First-principles data

Compound & Space group & Case & Theory & Remark & Result & experiment \\
\hline
orthorhombic ScGa2 & Cmmm & - & DFT-r2SCAN & - & D_calc 5.78 g/cc; formation energy ΔE_cp relative to the most competing phases 50 meV/atom; cohesive energy 3.81 eV atom⁻¹; electronic density of states at the Fermi level N(E_F) 0.40 per eV per atom & - \\
B1 ZnO & - & point defect H(i) & a hydrogen-like model (on r2SCAN's band mass) & a hydrogen-like estimate & HSE06 donor charge transition level below the conduction band minimum 0.01 eV; HSE06 energy separation between the deepest defect level and the nearest band edge 0.01 eV & - \\
orthorhombic SrIrIn2 & Cmcm & - & DFT-PBEsol & - & mean atomic volume 23.5 A^3/atom & - \\
orthorhombic HfFeAl & Amm2 & - & DFT-r2SCAN & the magnetic order is undecided & highest magnetic moment on any atom 2.42 Bohr magnetons; magnetization 0.00 T; absolute value of the spin polarization at E_F 0.00 %; FM stabilisation energy against the most favourable competing order -8 meV per magnetic atom & - \\
orthorhombic TiTa4W3 & Pmmm & - & DFT-r2SCAN & - & shear modulus of elasticity 82 GPa; elastic modulus 218 GPa & - \\
Cu & Pm-3m & no spin & r2SCAN+rVV10 & - & D_calc 9.16 g/cc; cohesive energy 4.09 eV atom⁻¹; electronic density of states at the Fermi level N(E_F) 0.306 per eV per atom & Cu (Fm-3m): cohesive energy = 3.5 eV per atom (approximate value); Cu (fc cubic, Fm-3m): density = 8.96 g/cm³ (293 K) \\
orthorhombic Sc6Ni2Ge & Immm & (121) facet, ISPIN = 1 & DFT-r2SCAN & - & surface energy γ 1.40 J m-2 & - \\
α-MoCl5 & C2/m & - & r2SCAN+U+rVV10 & - & D_calc 3.02 g/cc; formation energy ΔE_cp relative to the most competing phases -12 meV/atom & density = 2.928 g/cm³ (monoclinic) \\
monoclinic Zn16AsSe15 & Cm & - & r2SCANh & - & D_calc 5.26 g/cc & - \\
orthorhombic Mg4Te3S & Pmm2 & (101) facet & DFT-r2SCAN & - & surface energy γ 0.53 J m-2 & - \\
tetragonal Hf3Tc2Ni & P4/mmm & - & DFT-r2SCAN & - & calculated band-gap energy 0.00 eV & - \\
orthorhombic Ca3Zr4V(AsO4)8 & Fmm2 & - & B3LYP & - & D_calc 4.56 g/cc; formation energy ΔE_cp relative to the most competing phases 90 meV/atom & - \\
monoclinic HfF4 & - & - & DFT-HSE06 & - & calculated band-gap energy 7.79 eV & - \\
MgHg2 & I4/mmm & (101) surface & DFT-PBEsol & - & vacuum work function 4.28 eV & - \\
tetragonal YZnAsO & P4/nmm & - & DFT-HSE06 & - & calculated minimum direct band gap 1.81 eV; calculated SOC-corrected band gap 1.71 eV; D_calc 5.89 g/cc; formation energy ΔE_cp relative to the most competing phases -15 meV/atom & band gap = 1.9 eV (optical) \\
tetragonal Cu2CdGeSe4 & - & - & DFT-HSE06 & - & calculated band-gap energy 0.88 eV & band gap = 1.29 eV (300 K) \\